crystal & symmetry & case & experimental value & functional & remark & result \\
\hline
Mn₃Pt & No. 115 & - & - & DFT (PBEsol) & - & net magnetic moment μ 0.00 μ_B/atom \\
Sn2Re2S7Se & P3m1 & +2% biaxial strain in the (0001) plane & - & PBE+D3(BJ) & - & mean density of states in a window of roughly ±0.4 eV centred on EF 0.319 states/eV per atom; strain energy 11.32 meV per atom; mean in-plane stress σ∥ (positive = tensile) 4.521 GPa \\
CrSBr & - & sheet, +2.4% uniaxial strain in its plane, at right angles to a shortest lattice vector, other dimensions held & - & DFT (r2SCAN) & - & highest spin moment of any atom 3.074 μB; strain energy 5.129 meV per atom; uniaxial stress (tension positive) 2.414 N/m \\
ordered Mg₀.₅Cd₀.₅SnO₃ & No. 146 & +1% biaxial strain in the (0001) plane & - & DFT (PBE) & - & lattice strain Δd/d0 of the (0001) planes -0.811 % \\
Sc₄YN₅ & No. 166 & - & - & TPSS & doubtful: it includes the strain energy of another functional's geometry & enthalpy of formation -1.95 eV atom⁻¹ \\
ordered Sn₀.₅Ge₂.₅V₂ & No. 44 & - & - & DFT-LDA & doubtful: it includes the strain energy of another functional's geometry & enthalpy of formation 0.10 eV atom⁻¹ \\
ordered Sn₀.₅Ge₀.₅O₂ & No. 119 & - & - & DFT (PBEsol) & - & V/N 12.6 Å³/atom \\
ZrN (zirconium nitride) & No. 225 & on the lattice of TiN & - & DFT (PBEsol) & without LO-TO splitting & highest phonon wavenumber at q = 0 (without LO–TO splitting) 739 cm^-1 \\
anti-CdCl2-type cesium oxide & - & +1.2% biaxial strain in the (0001) plane & - & PET-MAD-S 1.6 (machine-learned potential) & doubtful: it relaxed to a cell whose proportions differ from the given one's by over 8% & strain energy 0.397 meV per atom; mean in-plane stress σ∥ (positive = tensile) 0.195 GPa \\
rutile SnO2 & P42/mnm & - & volume 11.91 Å³/atom (diffraction) & DFT (PBEsol) & - & V/N 12.2 Å³/atom \\
orthorhombic molybdenum monoboride & - & - & melting point 2873 K (polycrystal, Pirani technique under helium) & DFT (r2SCAN) & - & mean density of states in a window of roughly ±0.2 eV centred on EF 0.425 states/eV per atom; average electron speed at the Fermi level 6.097 10⁵ m/s; melting point 2672 K \\
Li2TaNbO6 & R3 & at 4.5 GPa & - & DFT (r2SCAN) & doubtful: the result may have an error that comes from the set-up or the analysis & me* 1.41 mₑ \\
cubic perovskite potassium niobate & - & -1.5% biaxial strain in the (110) plane & - & SevenNet-0+D3(BJ) (machine-learned potential) & - & lowest zone-center optical phonon frequency (negative if imaginary) -185.7 cm^-1 \\
δ-Pd₂Al₃ & - & - & - & DFT (PBE) & - & mean density of states in a window of roughly ±0.2 eV centred on EF 0.234 states/eV per atom \\
CdGaS₂Cl & No. 10 & - & - & MACE-MPA-0 (machine-learned potential) & doubtful: the cell is unstable against strain in DFT & Voigt–Reuss–Hill shear modulus 16.91 GPa; polycrystalline Young's modulus (Hill) 44.86 GPa; Poisson's ratio (Voigt–Reuss–Hill average) 0.326; polycrystalline longitudinal sound velocity 4.128 km s⁻¹; S-wave velocity of the polycrystalline material 2.097 km s⁻¹; Debye temperature ΘD from the average sound velocity 241.5 K \\
TiNb & No. 221 & - & - & DFT (PBEsol) & - & volumetric mass density 6.984 g cm⁻³; average nearest-neighbor distance ⟨dNN⟩ 2.791 Å \\
cinnabar mercury telluride & - & +1% biaxial strain in the (0001) plane & - & DFT (PBE) & - & lattice strain Δd/d0 of the (0001) planes -0.389 % \\
matlockite-type SrFBr & No. 129 & -1% uniaxial strain along [110] & - & PBE+D3(BJ) & - & me* 0.33 mₑ \\
body-centered cubic niobium & - & - & - & DFT (r2SCAN) & - & mean density of states in a window of roughly ±0.2 eV centred on EF 1.470 states/eV per atom; average electron speed at the Fermi level 5.741 10⁵ m/s \\
PbSiGe₂ & No. 25 & - & - & DFT (PBE) & - & V/N 27.5 Å³/atom \\
LiCuB₂C₂ & No. 164 & - & - & DFT (r2SCAN) & doubtful: it includes the strain energy of another functional's geometry & enthalpy of formation -0.12 eV atom⁻¹ \\
Fe₄Ni₃ & No. 71 & - & - & SevenNet-l3i5 (machine-learned potential) & - & V/N 11.3 Å³/atom \\
SnSe (tin selenide) & - & 2D sheet, +2.25% biaxial strain in its plane & - & DFT-LDA & - & ionisation energy 4.92 eV \\
h-boron nitride & No. 194 & - & - & SCAN & doubtful & reciprocal of the direction-averaged inverse hole effective mass 0.951 mₑ \\
Cs₂AuScCl₆ & No. 164 & - & - & DFT (PBEsol) & - & volumetric mass density 4.207 g cm⁻³; average nearest-neighbor distance ⟨dNN⟩ 2.740 Å; a-axis lattice constant 7.230 Å; unit cell dimension c 6.282 Å; average of the 6 shortest interatomic distances from the Au site 2.703 Å \\
Ga5NP3As & Imm2 & - & - & r2SCAN+D3(BJ) & - & me* 0.13 mₑ \\
LuAuGe & No. 186 & - & a = 4.378, c = 7.114 Å (diffraction) & DFT (PBE) & - & a-axis lattice constant 4.448 Å; unit cell dimension c 7.170 Å; volumetric mass density 12.02 g cm⁻³; average nearest-neighbor distance ⟨dNN⟩ 2.751 Å; minimum first-shell coordination distance d_min of Au 2.654 Å; d_max from Au to its first coordination shell 2.946 Å \\
Sn₆S₃Se₂Te & No. 123 & - & - & DFT (PBE) & - & V/N 27.4 Å³/atom \\
VReIrPt & No. 25 & -1.5% biaxial strain in the (001) plane & - & PET-MAD-S 1.6 (machine-learned potential) & - & V/N 13.9 Å³/atom \\
ScNbP₂I₂ & No. 10 & - & - & DFT-LDA & - & computed energy gap 0.00 eV \\
Co₂MoAl & No. 225 & - & - & LAK & - & net magnetic moment μ 0.75 μ_B/atom \\
ordered PbGe₀.₅Si₀.₅O₄ & No. 12 & - & - & SevenNet-l3i5 (machine-learned potential) & - & lowest zone-center optical phonon frequency (negative if imaginary) 63.02 cm^-1 \\